Ga1 Ta3 in P4/mmm; WC (remark: doubtful: it includes the strain energy of another functional's geometry); ΔE_f -0.16 eV/atom
Mo1 N6 Ti4 Zr1 in P3m1; r²SCAN; calculated bandgap energy 0.00 eV
Cd1 Co1 Mg2 Zn2 in C2/m; PBEsol; polycrystalline longitudinal sound velocity 4.945 km/s; transverse elastic wave velocity in the polycrystal 2.793 km/s; Debye temperature Θ_D from the average sound velocity 366.6 K
C5 Ta6 in C2/m; vdW-DF3-opt2; DOS within ~0.4 eV of E_F 0.322 states/eV per atom
Hf1 N3 W2 in R32; PET-MAD-S 1.6 (machine-learned potential); lowest zone-center optical phonon frequency (negative if imaginary) 134.0 1/cm
Ba2Cu2CoO2S2 in I4/mmm, at 12 GPa; EV93; magnetic moment per atom 0.19 μ_B/atom
BaIrPdO6 in P312, -2.4% biaxial strain in the (0001) plane, other dimensions held; PBEsol (remark: doubtful: two programs disagree under PBEsol); DOS within ~0.2 eV of E_F 0.446 states/eV per atom
Cd3 Hg2 S1 Se4 in R3m; HSE06; V/N 28.5 Å³ per atom
Se4 Ta1 Te2 Zr2 in C2/m; r²SCAN+D3(BJ); lowest zone-center optical phonon frequency (negative if imaginary) 58.68 1/cm
Cd1 In3 Mg2 Sc6 in C2/m; r²SCAN; DOS within ~0.4 eV of E_F 0.799 states/eV per atom
SnPb2Si in R3m; HSE06; DOS within ~0.4 eV of E_F 0.126 states/eV per atom
Pd2PtCu in P4/mmm, on the lattice of Pd2PtAu; EAM (force field) (remark: without LO-TO splitting); highest optical phonon frequency at Γ 173 1/cm
RhGaS in Pmn21; LAK; calculated minimum vertical band gap 0.828 eV
C1 Se2 in Cmce, external pressure of 4.5 GPa; rVV10; lowest zone-center optical phonon frequency (negative if imaginary) 56.36 1/cm
La1 Na2 S3 Sc1 Se1 in Pm; r²SCAN+rVV10; calculated bandgap energy 2.21 eV
Ag1 F3 K2 in Immm; DD-r²SCANH; calculated minimum vertical band gap 7.103 eV
CsNaAg2Se2 in P-3m1; PBEsol; ΔE_f -0.63 eV/atom
Mg1 Sn1 Ta2 in P4/mmm; LDA; DOS within ~0.2 eV of E_F 0.419 states/eV per atom; average electron speed at the Fermi level 4.505 10⁵ m/s
Ag4 Al1 in Immm, external pressure of 15 GPa; AM05; V/N 14.8 Å³ per atom
chalcopyrite CuInTe2; BEEF-vdW; lowest zone-center optical phonon frequency (negative if imaginary) 45.89 1/cm
Cu4 Hf1 Mg2 Zr1 in P4/mmm; r²SCAN; V/N 15.8 Å³ per atom
Ag2 Pd1 Zr1 in I4/mmm; PBEsol; ρ(300 K) 47.5 μΩ-cm
Ca1 La2 Te3 in P-3m1; OFR2; ΔE_f -1.74 eV/atom
rhombohedral graphite (C) in R-3m, external pressure of 1.5 GPa; LDA; V/N 7.9 Å³ per atom; vs observed: C (R-3m) at ambient pressure: volume = 8.74 Å³/atom (diffraction)
B1 Ga1 N1 Sb1 in P3m1; PBEsol; lowest zone-center optical phonon frequency (negative if imaginary) 65.58 1/cm; basal-plane ρ_e-ph at 300 K 33.62 μΩ-cm; ρ_c (phonon-limited, 300 K) 80.90 μΩ-cm; EPC constant λ 0.321; electronic MFP λ_e (T = 300 K) 10.03 nm
Ge1 Hf1 O8 Sn2 in Cmmm; PBEsol; orientationally averaged effective hole mass (harmonic average) 1.671 mₑ; Hill shear modulus 99.94 GPa; isotropic Young's modulus in the Voigt–Reuss–Hill (VRH) scheme 257.9 GPa; polycrystalline Poisson's ratio ν (Hill average) 0.290; polycrystalline longitudinal sound velocity 6.772 km/s
Cd6 Te7 Zn1 in R3m; PBEsol; calculated minimum vertical band gap 0.630 eV
Cr3 Nb1 in Immm; r²SCAN; ΔE_f 0.31 eV/atom
Al4 S3 Se1 in Cm; LDA; ΔE_f -0.91 eV/atom
Au1 Pt1 Sr2 in Amm2; PET-OMat-S (machine-learned potential); V/N 28.5 Å³ per atom
Be1 Cu2 S4 Si1 in I-42m; r²SCAN; cell length a 5.006 angstrom; c-axis length 10.60 angstrom; ρ 3.658 g/cm³; mean nearest-neighbour distance 2.181 angstrom; minimum distance from Si to its nearest neighbors 2.158 angstrom; maximum distance from Si to its first-shell neighbors 2.158 angstrom
Rh in P63/mmc, under biaxial strain of +1% in the (0001) plane; vdW-DF2; V/N 15.6 Å³ per atom; vs observed: unstrained Rh (Fm-3m): volume = 13.75 Å³/atom (diffraction)